First-principles data

## Ca4CTeI2 in C2/m, (010) surface, 8.3 Å film
PBE results
CBM depth below vacuum: 2.3 eV

## Mg1 Nb2 O6 in P4̄2₁m, tetragonal, Ir_Nb (site 1 of 2), substituted fraction x = 1/8
revPBE results
net magnetic moment of the simulation cell (spin only): 2 μB
maximum site-projected spin moment: 0.973 μB

## In1 N2 Sc1 in Pmmn, orthorhombic, (010) surface, 4.5 Å slab
LDA results
IP: 4.4 eV

## Ca2 Ge1 Sn1 in Amm2, orthorhombic
PBEsol results
compression modulus: 46 GPa

## Ni1 Pd1 Si2 in Pmn2₁, orthorhombic, (010) surface, 16.1 Å slab
r2SCAN results
average nearest-neighbor distance: 2.336 Å
film thickness (nucleus to nucleus): 15.03 Å
shortest interatomic distance d_min: 2.260 Å

## Cu1 Ni1 Zn2 in Pmmm, orthorhombic, (110) surface, 4.2 Å slab
vdW-DF-C09 results
work function: 4.3 eV

## B-phase VO₂, (001) surface, 12.3 Å slab
PET-OMat-S (machine-learned potential) results
surface energy per unit area: 0.6 J m⁻²

## Sb2Te3 in Pnma, sheet, 1 layer
HSE03 results
IP: 5.0 eV

## Bi2 Sb2 Se3 Te3 in Cm, monoclinic, (010) surface, 4.2 Å slab
HSE06@PBE results
calculated min. direct gap: 2.374 eV

## Li2CuO2 in Immm, (010) surface, 3.6 Å film
LDA results
surface energy per unit area: 0.8 J m⁻²

## Fe1 Pt1, (110)-oriented film, around 8 angstroms thick, outermost iron swapped out for molybdenum
PBE results
remark: doubtful
density of states within about 0.2 eV of the Fermi energy: 0.885 states/eV per atom
spin polarisation of the electronic states near the Fermi level: -50.59 %
maximum site-projected spin moment: 2.475 μB

## In1 O3 Sc1 in R3̄, rhombohedral, (0001) surface, 4.8 Å slab
LDA results
remark: doubtful: it includes the strain energy of another functional's geometry
surface energy per unit area: 1.5 J m⁻²

## Mn1 Pt1 Se4, free-standing 2D crystal
PBE results
CBM depth below vacuum: 5.1 eV

## Ca2Pt3O8 in R-3m, neutral Ca vacancy, 26-atom cell
PBE results
remark: doubtful: the moment doesn't fit the electron count, so bands are partly filled on this k-mesh
net magnetic moment of the simulation cell (spin only): 0.966 μB
maximum site-projected spin moment: 0.133 μB

## KO3Cl phase II in R3m
SevenNet-0 (machine-learned potential) results
volume per atom: 18 Å³ per atom
experimental value: KO3Cl (P21/m): volume 17.05 Å³/atom (diffraction)

## Ag1 Ni1 in P6̄m2, hexagonal
PET-OMat-S (machine-learned potential) results
volume per atom: 14 Å³ per atom

## TaAs in I41md, (110) surface, 7.3 Å film
PW91 results
work function: 4.3 eV

## Sn3PbI8 in P-3m1
PBEsol+D3(BJ) results
remark: doubtful: it includes the strain energy of another functional's geometry
mixing energy relative to PbI₂ and SnI₂ in the P3̄m1 structure: 0.295 meV per atom

## Nb1 O5 Ta1 in P2₁/m, monoclinic, (010) surface, 9.6 Å slab
PBEsol results
average nearest-neighbor distance: 1.884 Å
film thickness (nucleus to nucleus): 8.613 Å
shortest interatomic distance d_min: 1.786 Å

## γ-InSe, free-standing 2D crystal, layer number N = 1
LDA (VWN) results
calculated Eg: 1.5 eV
experimental value: InSe (gamma, layered, R3m): optical gap 1.69 eV (few layers, 3 layers, 300 K, photoluminescence)

## Al2 As1 Sb1 in P4̄m2, tetragonal, Ge_Al, substituted fraction x = 1/16
PBEsol results
substitutional energy: 1.3 eV

## zinc-blende BN, (110) surface, 3.8 Å slab
PBEsol results
remark: doubtful: it includes the strain energy of another functional's geometry
surface energy per unit area: 3.4 J m⁻²

## LaNiSi in I41md, (100) surface, 4.2 Å film
r2SCAN results
surface energy per unit area: 1.3 J m⁻²

## gamma-TiAl in P4/mmm, Zr substituting for Ti, 25% Zr
PBEsol results
lattice constant a: 2.845 Å
c-axis lattice parameter: 4.097 Å
mean distance between the dopant and its 12 nearest neighbours: 2.862 Å
per-atom volume change ΔV/V0: 5.080 %